Calculated properties

YCrGeO5 in Pbam by HSE -> calculated direct gap Eg^dir 4.87 eV, density 5.55 g cm⁻³, energy relative to the most stable decomposition products -4 meV atom⁻¹
CuHg2AlSe4 in I-4, #82, nitrogen at an interstitial site by r²SCAN, against HSE06's band edges -> donor energy level below the bottom of the conduction band 0.32 eV, energy separation between the deepest defect level and the nearest band edge 0.32 eV
Er4Cu5P7 (102) surface in I-42m, #121 by r²SCAN -> workfunction 4.23 eV
Zn3BeO4 in I-42m by HSE -> net magnetic moment μ 0.00 μ_B/atom
Cu24Ta8Se31S in R3m, #160 by r²SCANh -> calculated bandgap energy 2.41 eV
HgGaSbTe in R3m, #160, start: HSE06 by GW (G0W0@HSE06) -> calculated bandgap energy 0.33 eV
Zn3Ga2Ge3N8 in P-4, #81 by HSE -> calculated bandgap energy 2.91 eV
Au2SnF8 in C2/m, #12 by r²SCAN -> mean atomic volume 15.9 Å³ per atom
MnSc2O4 in Fd-3m, #227 by r²SCAN+U -> site magnetic moment (max.) 4.12 μB, magnetisation μ0M 0.00 T, lowest energy among non-FM spin configurations, referenced to FM -6 meV per magnetic atom
Li2W2O7 (010) surface in P-1, #2 by r²SCAN -> surface energy γ 0.40 J/m^2
HfTa2C2 in Immm, (103) surface by r²SCAN -> surface energy γ 2.24 J/m^2
Ti2TcRh (110) surface in Fm-3m, #225 by the study of adsorption in HSE06 (starting from r²SCAN's structures) -> E_ads of CO (HSE06) -2.346 eV
CdCl2 in I-42d, #122 by r²SCAN+rVV10 -> mean atomic volume 28.1 Å³ per atom [experimental value: CdCl2 (R-3m): volume = 24.94 Å³/atom (diffraction)]
CaPd2Au3 (11-21) surface in P6/mmm, #191 by r²SCAN (remark: perhaps lowered by a distortion) -> surface energy γ 1.07 J/m^2
NaGa(SO4)2 in C2/m by r²SCAN+rVV10 -> modulus of rigidity 40 GPa, Young's modulus 96 GPa
TaGe38Sb7I8 in R3 by HSEsol -> calculated direct gap Eg^dir 1.33 eV, calculated band gap in the presence of spin-orbit coupling 1.17 eV, density 6.31 g cm⁻³, energy relative to the most stable decomposition products 76 meV atom⁻¹
Zr2V2N3 in C2/m, #12 by r²SCAN -> density 6.65 g cm⁻³, cohesion energy 6.54 eV atom⁻¹, Fermi-level density of states 0.466 per eV per atom
Ba2Mn2As2O in C2/m, #12 by r²SCAN -> bulk modulus 54 GPa
BaS3 in P-421m, #113 by HSE -> formation energy from the elements -1.19 eV atom⁻¹
KNdW2O8 in C2/m by r²SCAN -> formation energy from the elements -2.76 eV atom⁻¹
ZrTa3B4 (001) surface in Pmm2, #25 by r²SCAN (remark: on the Ta side of (001), next to Ta) -> r²SCAN co-adsorption energy of adjacent H2O fragments -3.44 eV
B-type Dy2O3, sulfur at an interstitial site by r²SCAN (remark: 4f moments left out) -> effective volume of one added sulfur atom 21.7 Å³, change in the cell's net magnetic moment due to a single sulfur interstitial 0.00 μB
LuMoO4 in P-1, #2, nonmagnetic calculation by r²SCAN+rVV10 -> formation energy from the elements -2.88 eV atom⁻¹
TlNO3-III by HSE -> calculated bandgap energy 4.55 eV
Cu2ZrSe2S in C2/m by the study of doping limits (r²SCAN, against HSE06's band edges) -> n-type Fermi-level pinning position below the conduction band edge 0.47 eV, VBM-referenced Fermi energy at the hole-doping limit 0.00 eV
LiBeBO3 in P-1, #2 by r²SCAN+rVV10 -> electron band mass 0.65 m_e
CsAgSn3 in I4mm by r²SCAN -> bulk modulus 36 GPa
K2Cd6Sn3 in P-62m, #189 by r²SCAN+rVV10 -> net magnetic moment μ 0.00 μ_B/atom
Cu2CdSnSeS3 in Cm, #8 by r²SCAN -> mean atomic volume 22.0 Å³ per atom
HfNbGaC in P-3m1, #164 by r²SCAN -> proportion of the equilibrium crystal habit covered by {0001} faces 12.2 %
Ta4Cr3 in P6/mmm, #191 by r²SCAN -> site magnetic moment (max.) 1.19 μB, magnetisation μ0M 0.03 T, magnitude of the spin polarisation P at the Fermi energy 5 %, lowest energy among non-FM spin configurations, referenced to FM -4 meV per magnetic atom
FePt2Cu (100) surface in P4/mmm, #123 by r²SCAN -> surface energy γ 2.15 J/m^2